PET-MAD-S 1.6+D3(BJ) (machine-learned potential) predicts that Sr$_2$MgH$_6$ (space group P$\bar{3}$m1) (+2% uniaxial strain along [11-20]) has an E(ε) − E(0) of 1.278 meV atom⁻¹ and a uniaxial stress (tension positive) of 1.705 GPa.

PBEsol gives MoCu$_8$ (space group I4/mmm) a lowest optical-branch frequency at the BZ center (negative for an imaginary mode) of -63.63 cm⁻¹.

In experiments on CeO2 (Fm-3m), the optical gap is 3.25 eV (from O 2p to Ce 4f states, at an unstated temperature, by diffuse reflectance). PBEsol+SOC gives fluorite CeO$_2$ a computed bandgap of 1.9 eV.

LDA gives Y2Pd3ZnSi4 (space group P-4m2) a D(E) averaged from about 0.2 eV below to about 0.2 eV above E$_F$ of 0.295 states/eV per atom.

vdW-DF-C09 gives ZrSeTe (space group Cm) a D(E) averaged from about 0.4 eV below to about 0.4 eV above E$_F$ of 0.217 states/eV per atom.

LDA gives Rb$_2$MgCl$_2$Br$_2$ (space group I4/mmm) a lowest optical-branch frequency at the BZ center (negative for an imaginary mode) of 49.68 cm⁻¹.

HSE12s predicts that a two-dimensional (2D) nanosheet of WMoO$_6$ (+0.8% biaxial strain in its plane) has a computed min. direct gap of 4.199 eV, a harmonic average of the effective mass of holes over crystal directions of 1.084 mₑ, an E(ε) − E(0) of 1.206 meV atom⁻¹ and an average in-plane stress σ$_{2D}$ (+ tensile, − compressive) of 1.681 N/m.

r²SCAN+D3(BJ)-ATM gives Ba$_2$Si$_3$O$_8$ (space group P2$_1$) (-0.75% biaxial strain in the (001) plane) an E(ε) − E(0) of 0.590 meV atom⁻¹ and a mean in-plane normal stress in the tension-positive convention of -0.819 GPa.

r2SCAN predicts that Ni$_3$AlSn$_2$ (space group P4/mmm) (at 2.5 GPa) has a spectral reflectance at 589 nm of 53.23 %, a refractive index at 589 nm of 2.511, an extinction coefficient κ (λ = 589 nm) of 3.025, a refractive index at 193 nm of 1.317 and an extinction coefficient κ (λ = 193 nm) of 2.685.

GW (G0W0 from r²SCAN) predicts that C$_7$H$_8$N$_4$S (space group P2$_1$) has a computed min. direct gap of 5.145 eV.

HSE06 predicts that CsRb3Cu2Sn2 (space group Pm) (+1% biaxial strain in the (010) plane, other dimensions held) has a computed bandgap of 0.0 eV.

r²SCAN-L gives RuCo$_2$CuAl$_4$ (space group R$\bar{3}$m) a formation energy per atom of -0.5 eV/atom.